First-principles data

We ran DFT-PBE on In3GaAs2Sb2 (R3m) (+1% uniaxial strain along [11-20], other dimensions held) and found that its mean nearest-neighbour distance is 2.695 Å, its minimum first-shell coordination distance d_min of Ga is 2.691 Å and its maximum first-shell bond length around gallium is 2.732 Å.
We ran DFT-HSE06 on LiCrPBr (P3m1) (+4.5% biaxial strain in the (0001) plane) and found that its magnetic moment per atom is 0.8 Bohr magnetons per atom.
When Mo2RuSi6 (P-3m1) (at 6 GPa) is calculated with DFT-r2SCAN, the electronic density of states near the Fermi level (within about 0.2 eV) is 0.500 states/eV per atom.
When ferroelectric TaLiO3 (+1.2% isotropic strain within the (0001) plane) is calculated with DFT-PBEsol, the lattice parameter a is 5.201 Å, the cell parameter along the c axis is 13.67 Å, the theoretical density is 7.336 g/cc, the mean nearest-neighbour distance is 1.951 Å, the minimum first-shell coordination distance d_min of Li is 2.077 Å and the maximum first-shell bond length around lithium is 2.295 Å. In experiments on unstrained TaLiO3 (rhombohedral R3c), a = 5.154, c = 13.784 Å. In experiments on unstrained TaLiO3 (trigonal, R3c), the density is 7.45 g/cm³ (single crystal, 298 K).
We ran DFT-PBEsol on Nb2CN (Imm2) and found that its electronic density of states near the Fermi level (within about 0.2 eV) is 0.517 states/eV per atom and its mean Fermi speed is 3.402 10⁵ m/s.
We ran DFT-PBE on ZnMgSiGeO6 (R3) (uniaxially strained by +0.5% along [0001]) (remark: doubtful) and found that its hole conductivity effective mass (directional harmonic mean) is 2.961 m0.
We ran DFT-PBE on Sn6V2Ho3 (Pmmn) and found that its lattice parameter a is 6.065 Å, its b-axis length is 9.196 Å and its cell parameter along the c axis is 9.312 Å.
When W2TeO9 (Cmmm) is calculated with DFT (LDA) (remark: doubtful: it includes the strain energy of another functional's geometry), the enthalpy of formation is -2.0 eV atom⁻¹.
We ran PET-OMat-S+D3(BJ) (machine-learned potential) on Mo4SSe3Te4 (P3m1) (remark: without LO-TO splitting) and found that its highest phonon wavenumber at q = 0 (without LO–TO splitting) is 417 cm-1.
We ran EAM (force field) on MoW (Ama2) (+2.4% isotropic strain within the (010) plane) and found that its strain energy Es is 26.27 meV/atom and its average in-plane stress (σxx + σyy)/2 (tensile > 0) is 10.46 GPa.
We ran PET-MAD-S 1.6 (machine-learned potential) on AlGaAu6F12 (R-3m) and found that its enthalpy of formation is -1.5 eV atom⁻¹.
We ran PET-OMat-S (machine-learned potential) on RuIrAg2Al5 (Pmm2) (remark: without LO-TO splitting) and found that its highest phonon wavenumber at q = 0 (without LO–TO splitting) is 382 cm-1.
When Al3ScN4 (Cm) (biaxially strained by +2% in the (100) plane, cell otherwise fixed) is calculated with GLLB-SC, the CBM effective mass is 0.32 m0.
When SiO2 (P6522) (+1.5% uniaxial strain along [0001]) is calculated with DFT-HSE06, the calculated lowest direct band-gap energy E_dir is 7.511 eV. Experiment gives unstrained SiO2 (P42/mnm) an optical gap of 8.75 eV (single crystal, 290 K, optical absorption threshold).
We ran DFT-PBE on NiAs-type NiTe (P6_3/mmc) and found that its atomic volume is 19 Å³ per atom. Experimentally, it has a volume of 18.15 Å³/atom (diffraction).
We ran DFT-PBE on IrPt (Pm-3m) and found that its atomic volume is 15 Å³ per atom.